First-principles data

Crystal; Symmetry; Theory; Remark; Result; measured
KNa2FeF6; C2/m; r²SCAN+U; -; "largest atomic moment 4.02 μB; magnetisation 0.00 T; lead of parallel spins over the best other order -13 meV per magnetic atom"; -
iron dioxide; I-4; r²SCAN+U; -; "largest atomic moment 3.65 μB; magnetisation 0.23 T; size of the spin polarisation at Fermi level 100 %; lead of parallel spins over the best other order -49 meV per magnetic atom"; -
Lu2Co2Ga; Immm; DFT-r2SCAN; -; "largest atomic moment 1.08 μB; magnetisation 0.00 T; size of the spin polarisation at Fermi level 0.0 %; lead of parallel spins over the best other order -13 meV per magnetic atom"; -
GdAuSn; P6_3mc; DFT-r2SCAN; -; "largest atomic moment 7.11 μB; magnetisation 0.00 T; size of the spin polarisation at Fermi level 0.0 %; lead of parallel spins over the best other order -15 meV per magnetic atom"; -
PtRh2O4; R-3m; DFT-r2SCAN; the magnetic order is undecided; "largest atomic moment 0.21 μB; magnetisation 0.00 T; size of the spin polarisation at Fermi level 0.0 %; lead of parallel spins over the best other order -3 meV per magnetic atom"; -
FeVMoO7; P6_3; r²SCAN+U; -; "largest atomic moment 3.99 μB; magnetisation 0.00 T; lead of parallel spins over the best other order -5 meV per magnetic atom"; FeVMoO7 (P-1): ordered moment = 4 μB (for Fe, at 4 K, by neutron diffraction)
MnFe2N; I4/mmm; DFT-r2SCAN; -; "largest atomic moment 3.28 μB; magnetisation 0.51 T; size of the spin polarisation at Fermi level 28 %; lead of parallel spins over the best other order -54 meV per magnetic atom"; -
perovskite KNiF3; Pm-3m; r²SCAN+U; -; "largest atomic moment 1.74 μB; magnetisation 0.00 T; lead of parallel spins over the best other order -72.3 meV per magnetic atom"; ordered moment = 1.9 μB (perovskite, for Ni, neutron diffraction)
Ni3MnFe2O8; R-3m; DFT-r2SCAN; -; "largest atomic moment 3.50 μB; magnetisation 0.08 T; lead of parallel spins over the best other order -211 meV per magnetic atom"; -
NiFeBr2Cl2; Imma; r²SCAN+U; -; "largest atomic moment 3.60 μB; magnetisation 0.00 T; lead of parallel spins over the best other order -1.5 meV per magnetic atom"; -
AgPbF8; P2_1/c; DFT-PBE; -; "largest atomic moment 0.08 μB; magnetisation 0.01 T; size of the spin polarisation at Fermi level 78 %; lead of parallel spins over the best other order 3 meV per magnetic atom"; -
YFe8Si4; I4/mmm; DFT-r2SCAN; -; "largest atomic moment 2.68 μB; magnetisation 1.33 T; size of the spin polarisation at Fermi level 45 %; lead of parallel spins over the best other order 6 meV per magnetic atom"; -
GdAuSi; P-6m2; DFT-r2SCAN; -; "largest atomic moment 7.13 μB; magnetisation 0.00 T; size of the spin polarisation at Fermi level 0.0 %; lead of parallel spins over the best other order -1 meV per magnetic atom"; -
CrAu3; Pm-3m; DFT-PBE; -; "largest atomic moment 3.79 μB; magnetisation 0.75 T; size of the spin polarisation at Fermi level 7 %; lead of parallel spins over the best other order 37 meV per magnetic atom"; -
Tl2VF6; C2/m; r²SCAN+U; the magnetic order is undecided; "largest atomic moment 0.79 μB; magnetisation 0.08 T; lead of parallel spins over the best other order 0.0 meV per magnetic atom"; -
UPdSi; Pnma; DFT-PBE; -; "largest atomic moment 1.81 μB; magnetisation 0.42 T; size of the spin polarisation at Fermi level 89 %; lead of parallel spins over the best other order 5 meV per magnetic atom"; ordered moment = 1.401 μB (for U, 3.5 K, neutron powder diffraction)